DFT results

- TiSiC2 (R3m): PBEsol a 3.170 Å, lattice constant c 15.99 Å, mass density 3.580 g cm⁻³, mean distance to the closest neighbouring atom 1.928 Å, min. Si–1NN distance 1.901 Å, distance from silicon to the furthest atom in its first coordination sphere 1.919 Å
- MoRe (Cmm2), at 9 GPa: PBE a 3.107 Å, unit-cell parameter b 4.386 Å, lattice constant c 13.20 Å, mass density 15.63 g cm⁻³, mean distance to the closest neighbouring atom 2.685 Å, min. Mo–1NN distance 2.687 Å
- PbSi₃O₈ (Immm): PBEsol a 5.770 Å, unit-cell parameter b 6.114 Å, lattice constant c 6.395 Å, mass density 6.175 g cm⁻³, mean distance to the closest neighbouring atom 1.820 Å
- MoVTe₄ (P6̄m2): rev-vdW-DF2 a 3.559 Å, lattice constant c 13.77 Å, mass density 7.225 g cm⁻³, mean distance to the closest neighbouring atom 2.716 Å
- Sr₂TiNbO₆ (P4/mmm): PBE a 4.007 Å, lattice constant c 8.009 Å, mass density 5.321 g cm⁻³, mean distance to the closest neighbouring atom 2.149 Å
- Mn₂OS (P6̄m2), at 10 GPa: PBEsol a 2.914 Å, lattice constant c 5.503 Å, mean distance to the closest neighbouring atom 2.157 Å, average of the 8 shortest interatomic distances from the Mn site 2.318 Å
- CuGeO2 (Cmc21), -1% biaxial strain in the (001) plane: PBE a 3.920 Å, unit-cell parameter b 5.324 Å, lattice constant c 9.287 Å, mass density 5.764 g cm⁻³, mean distance to the closest neighbouring atom 1.937 Å, min. Cu–1NN distance 1.996 Å
- Zr₄Al₃C₆ (P6₃/mmc): PBEsol a 3.332 Å, lattice constant c 32.82 Å, mass density 5.449 g cm⁻³, mean distance to the closest neighbouring atom 2.162 Å
- Sr4MnRe2O12 (R3m): PBE+U a 5.697 Å, lattice constant c 28.30 Å
- C54 TiSi2 (Fddd), at 5 GPa: r²SCAN a 4.732 Å, unit-cell parameter b 8.132 Å, lattice constant c 8.450 Å, mass density 4.251 g cm⁻³, mean distance to the closest neighbouring atom 2.506 Å, min. Ti–1NN distance 2.523 Å; vs experimental value: TiSi2 (C54, Fddd) at ambient pressure: density 4.04 g/cm³; TiSi2 (Fddd): a = 4.8, b = 8.268, c = 8.552 Å (diffraction, on the paper's own axes)
- cubic SrTiO3 (Pm-3m), -4.5% biaxial strain in the (111) plane: r²SCAN a 3.833 Å, mass density 5.433 g cm⁻³, mean distance to the closest neighbouring atom 2.061 Å, min. Sr–1NN distance 2.638 Å, distance from strontium to the furthest atom in its first coordination sphere 2.780 Å, strain perpendicular to the (111) plane 3.113 %; vs experimental value: unstrained SrTiO3 (cubic perovskite, Pm-3m): a = 3.905 Å (single crystal, XRD); unstrained SrTiO3 (isometric, Pm-3m): density 5.13 g/cm³ (single crystal)
- stannous oxide (Pmn2₁): rVV10 a 3.409 Å, unit-cell parameter b 5.889 Å, mass density 5.671 g cm⁻³, mean distance to the closest neighbouring atom 2.166 Å, min. Sn–1NN distance 2.166 Å, distance from tin to the furthest atom in its first coordination sphere 2.189 Å; vs experimental value: SnO (tetragonal, P4/nmm): density 6.446 g/cm³ (273 K)
- NaTl2CoF6 (P-1): PBE+U a 6.061 Å, unit-cell parameter b 6.069 Å, lattice constant c 10.46 Å
- copper(II) oxide (P4₂/mmc), (001) plane strained biaxially by +1.5%: LDA a 2.903 Å, lattice constant c 4.998 Å, mass density 6.273 g cm⁻³, mean distance to the closest neighbouring atom 1.915 Å, min. Cu–1NN distance 1.915 Å, distance from copper to the furthest atom in its first coordination sphere 1.915 Å; vs experimental value: unstrained CuO (tenorite, C2/c): density 6.5 g/cm³ (mineral specific gravity)
- LiNi₂AlO₄ (P4/nmm): PBE+U a 7.275 Å, lattice constant c 3.360 Å
- Ge₂As₂Te₅ (P3̄m1), at 6 GPa: rev-vdW-DF2 a 4.036 Å, lattice constant c 15.91 Å, mass density 6.906 g cm⁻³, mean distance to the closest neighbouring atom 2.846 Å, min. As–1NN distance 2.810 Å, distance from arsenic to the furthest atom in its first coordination sphere 2.943 Å; vs experimental value: Ge2As2Te5 (trigonal, P-3m1) at ambient pressure: a = 4.084, c = 17.01 Å, density 6.3 g/cm³ (X-ray density)
- LiSbTi₂S₆ (R3), +1.5% [0001] uniaxial strain: PBE a 6.253 Å, lattice constant c 18.11 Å, mass density 3.387 g cm⁻³, mean distance to the closest neighbouring atom 2.430 Å, min. S–1NN distance 2.370 Å, distance from sulfur to the furthest atom in its first coordination sphere 2.825 Å
- ordered PtGe₀.₂₅Si₀.₇₅ (Cm): PBEsol a 11.26 Å, unit-cell parameter b 7.254 Å, lattice constant c 5.983 Å, mass density 12.74 g cm⁻³, mean distance to the closest neighbouring atom 2.433 Å, angle β between the conventional lattice vectors a and c 90.05 degrees
- Li4Cl3Br (R-3m): PBE a 3.713 Å, lattice constant c 36.34 Å, mass density 2.456 g cm⁻³, mean distance to the closest neighbouring atom 2.611 Å, min. Li–1NN distance 2.596 Å, distance from lithium to the furthest atom in its first coordination sphere 2.694 Å
- RuCoNiSi₆ (Imm2), (001) plane strained biaxially by +0.5%: PBE a 3.831 Å, unit-cell parameter b 5.623 Å, lattice constant c 11.52 Å, mass density 5.181 g cm⁻³, mean distance to the closest neighbouring atom 2.342 Å, min. Si–1NN distance 2.321 Å
- Sb₂Se₂Te, two-dimensional (2D) nanosheet: PBE a 4.140 Å, mean distance to the closest neighbouring atom 2.926 Å, thickness between the outermost atoms 6.994 Å, min. Te–1NN distance 2.983 Å, distance from tellurium to the furthest atom in its first coordination sphere 2.983 Å
- Ti₇NiSi₈ (Cm), (100) plane strained biaxially by +1.6%: PBEsol a 9.885 Å, unit-cell parameter b 7.348 Å, lattice constant c 8.197 Å, mass density 4.408 g cm⁻³, mean distance to the closest neighbouring atom 2.460 Å, min. Si–1NN distance 2.393 Å
- cubic SRO (Pm3̄m): PBEsol a 3.910 Å, mass density 6.572 g cm⁻³, mean distance to the closest neighbouring atom 2.117 Å, min. O–1NN distance 1.955 Å, distance from oxygen to the furthest atom in its first coordination sphere 1.955 Å; vs experimental value: SrRuO3 (orthorhombic perovskite, Pnma): density 6518 kg/m³
- Co₂PI (P6̄m2), at 5 GPa: PBE a 3.345 Å, lattice constant c 6.306 Å, mass density 7.492 g cm⁻³, mean distance to the closest neighbouring atom 2.387 Å, min. P–1NN distance 2.262 Å, distance from phosphorus to the furthest atom in its first coordination sphere 2.262 Å